Calculated properties

| Crystal | Space group | System | Method | Remark | Result | observed |
|---|---|---|---|---|---|---|
| orthorhombic Co4Ca2B4ON | Cmmm, No. 65 | ε_[100] = -1.2%, uniaxial | r2SCAN | without LO-TO splitting | highest Γ-point phonon frequency 1154 cm-1 | - |
| tetragonal In2CdZr | P4/mmm, No. 123 | - | HSE06 | - | frequency of the lowest Γ-point optical mode (negative values denote imaginary frequencies) 105.3 cm-1 | - |
| tetragonal CuO | P42/mmc, No. 131 | - | HSE06 | - | density of electronic states g(E) within roughly 0.2 eV on either side of the Fermi level 0.377 states/eV per atom; ⟨v_F⟩ 3.990 10⁵ m/s | - |
| monoclinic ZnLiNaGeSe4 | Pc, No. 7 | - | HSE06 | - | computed bandgap 2.8 eV | - |
| wurtzite-stannite CdCu2SiSe4 | - | ε_[100] = +1%, uniaxial | HSE06 | - | lattice parameter a 8.124 Å; lattice parameter b 6.834 Å; length of lattice vector c 6.584 Å; ρ_calc 5.301 g/cm3; mean NN distance 2.372 Å; shortest Si–neighbor distance in the first coordination shell 2.290 Å | - |
| trigonal NiSe2 | P-3m1, No. 164 | - | HSE06+D3(BJ) | - | average volume per atom 17 Å³/atom | NiSe2 (Pa-3): volume = 17.65 Å³/atom (diffraction) |
| B3AlPSb3 | R3m | - | PBEsol | - | compression modulus 88 GPa | - |
| tetragonal Tl2MgSiTe4 | I-42m, No. 121 | ε_[100] = +3%, uniaxial | PET-OMat-S (machine-learned potential) | - | strain energy 1.853 meV atom⁻¹; uniaxial stress (+ tensile, − compressive) 0.557 GPa | - |
| tetragonal W2Mo5Nb | P-4m2, No. 115 | - | PBEsol | - | average volume per atom 16 Å³/atom | - |
| trigonal VSi4C5 | P3m1, No. 156 | - | HSE06 | doubtful: it includes the strain energy of another functional's geometry | formation energy -0.2 eV per atom | - |
| trigonal TaW5N6 | P3m1, No. 156 | - | LDA | - | average volume per atom 12 Å³/atom | - |
| rhombohedral PbB2SnO6 | R-3, No. 148 | ε_[0001] = +3%, uniaxial | LAK | - | computed E_g (direct) 4.889 eV | - |
| monoclinic Li3BrICl | Cc, No. 9 | (100) in-plane biaxial strain of -1.5% | r2SCAN | - | strain energy 1.438 meV atom⁻¹; mean in-plane stress σ_∥ (positive = tensile) -0.610 GPa | - |
| trigonal Al4N3P | P3m1, No. 156 | - | PET-OMat-S (machine-learned potential) | - | average volume per atom 13 Å³/atom | - |
| HfIr2Ga | I4/mmm | - | PET-OMat-S (machine-learned potential) | without LO-TO splitting | highest Γ-point phonon frequency 190 cm-1 | - |
| tetragonal AlLa2SrO | P4/mmm, No. 123 | - | OFR2 | - | average volume per atom 25 Å³/atom | - |